Simulation summary

r2SCAN+SOC gives the (010) surface of Cd3Se2Te (Imm2) (6.6 Å film) an electron affinity of 3.89 eV. PBEsol+SOC predicts that the (100) surface of CeCoSb2 (P4/nmm) (6.5 Å film) has a surface energy of 1.10 J/m2. r2SCAN+SOC gives Al3 Mg3 Rh1 Si2 (P$\bar{6}$2m) (remark: doubtful: it includes the strain energy of another functional's geometry) a formation energy of -0.36 eV/atom. PBEsol+DMFT predicts that Co$_{\mathrm{Pt}}$ (next to 1 Mn and 11 Pt) in Mn1 Pt8 (I4/mmm) (1/24 substitution) has a largest lasting moment of a d shell in the paramagnet of 3.992 μB and a largest instantaneous moment of a d shell of 4.095 μB. HSE12 gives a 2D form of hafnium ditelluride (HfTe$_2$) (R$\bar{3}$m) (1-layer) an ionization energy of 5.00 eV. PBEsol gives Ga$_{\mathrm{Al}}$ in Al1 In2 (C2/c) (1/8 substitution) a substitution energy of -0.18 eV. TPSS gives tavorite-type FeSO$_4$F (C2/c) (remark: not the ground state) a largest spin moment on one atom of 4.134 μB. Experiment gives it an ordered moment of 4.32 μB (for Fe, at 2 K, by neutron diffraction). PBEsol predicts that As2 Bi1 P1 Sb2 Sc6 (C2/m) has a formation energy of -1.16 eV/atom. HSE06 gives a thin (100)-oriented layer of Ga3 Ta5 (thickness ≈ 10 Å, In substituted for the outermost Ga) a theoretical band gap of 0.00 eV. PBEsol gives Cl4 O2 Pd3 Pt1 (C2/m) a formation energy of -0.45 eV/atom. optB86b-vdW predicts that Al1 Co1 Cu1 Ta1(110) surface (F$\bar{4}$3m) (film thickness 8.4 Å) (remark: doubtful: it includes the strain energy of another functional's geometry) has a surface energy of 2.34 J/m2. r2SCAN+rVV10 predicts that As4 Be1 Cd1 Sn2(100) surface (I$\bar{4}$) (film thickness 14.5 Å) has an ionization energy of 4.93 eV. PET-OMat-S (machine-learned potential) gives MnFe2Ni (I4/mmm) (remark: without LO-TO splitting) a highest zone-center phonon frequency of 265 cm-1. r2SCAN gives Co3 Zn1(11$\bar{2}$0) surface (R$\bar{3}$m) (film thickness 6.3 Å) a work function of 4.27 eV. HSE06 predicts that Fe1 Mo1 Ti2(110) surface (P4/mmm) (film thickness 4.3 Å) has a work function of 4.18 eV. TM predicts that neutral Ru$_{\mathrm{W}}$ in Ge4 Ru3 W1 (R3) (32-site supercell, all Δμ = 0 relative to the elemental phases) (remark: doubtful: it includes the strain energy of another functional's geometry) has a formation energy of -0.86 eV. OFR2 gives WTiMo2S8 (Pmm2) a density of states within about 0.4 eV of the Fermi level of 0.296 states/eV per atom. rev-vdW-DF2 gives Mo2 Re1 S8 W1 (Cm) a density of states within about 0.4 eV of the Fermi level of 0.470 states/eV per atom. r2SCAN+D3(BJ) predicts that C substituting for N (site 1 of 9) in BiN9 (P-1) (1 in 36) has a substitution energy of 2.19 eV. r2SCAN gives neutral Va$_{\mathrm{O}}$ (site 2 of 2) in Hf1 O6 Pb1 Sc2 (R3) (40-site supercell, all Δμ = 0 relative to the elemental phases) a formation energy of 6.37 eV. TM gives Bi$_{\mathrm{Te}}$ (site 2 of 2) in Mo2 Se2 Te4 W1 (P$\bar{6}$m2) (1/16 substitution) (remark: doubtful: the moment doesn't fit the electron count, so bands are partly filled on this k-mesh) a theoretical gap between filled and empty levels of 0.000 eV. PBEsol gives MgLa2IrO6 (P21/c) a net magnetic moment of 0.09 μB/atom. HSE06 predicts that a 2D form of Cd1 I2 O2 Pb2 (C2/m) (number of layers: 2) has a theoretical smallest direct gap of 3.161 eV and a hole mass (harmonic mean over directions) of 1.005 m_e. LDA predicts that Nb2 S4 Se2 W1 (Cm) (remark: doubtful: it includes the strain energy of another functional's geometry) has an energy of mixing from Nb2WSe6 and Nb2WS6 in the C2/m structure of 6.701 meV/atom. r2SCAN gives Cl$_{\mathrm{Se}}$ in Al2 Se2 Te1 (I4$_1$md) (1/16 substitution) a lattice constant a of 7.330 Å, a lattice constant c of 10.81 Å, a mean distance from the doped site to its 3 nearest neighbours of 3.033 Å and a change in volume per atom of 0.326 %. PET-MAD-S 1.6 (machine-learned potential) gives neutral Va$_{\mathrm{As}}$ (site 2 of 2) in As6 Ca3 Hf1 Sc2 (C2/m) (36-site supercell, all Δμ = 0 relative to the elemental phases) a formation energy of 0.82 eV. r2SCAN+rVV10 gives I1 La1 Ni1 O6(11$\bar{2}$0) surface (P312) (film thickness 5.2 Å) a largest spin moment on one atom of 0.911 μB. LDA gives Pt3 Rh1 (Pm$\bar{3}$m) a density of states within about 0.4 eV of the Fermi level of 1.539 states/eV per atom. AM05 predicts that Au1 Ni4 Sn1 (C2/m) has a density of states within about 0.4 eV of the Fermi level of 1.277 states/eV per atom. HSE06 predicts that neutral C$_{\mathrm{i}}$ in Au5 Ca4 Si3 (Cm) (36-site supercell, all Δμ = 0 relative to the elemental phases) (remark: doubtful: it includes the strain energy of another functional's geometry) has a formation energy of 1.90 eV. AM05 gives neutral Va$_{\mathrm{La}}$ (next to 12 Al, 1 La and 3 Sr) in Al8 La3 Sr1 (Cm) (36-site supercell, all Δμ = 0 relative to the elemental phases) (remark: doubtful: it includes the strain energy of another functional's geometry) a formation energy of 2.26 eV. HSE06 predicts that a thin (010)-oriented layer of Mo3 V1 (approximately 9 Å thick, {110} in cubic notation, with titanium replacing the outermost vanadium) (remark: doubtful) has a density of states within about 0.2 eV of the Fermi level of 0.669 states/eV per atom.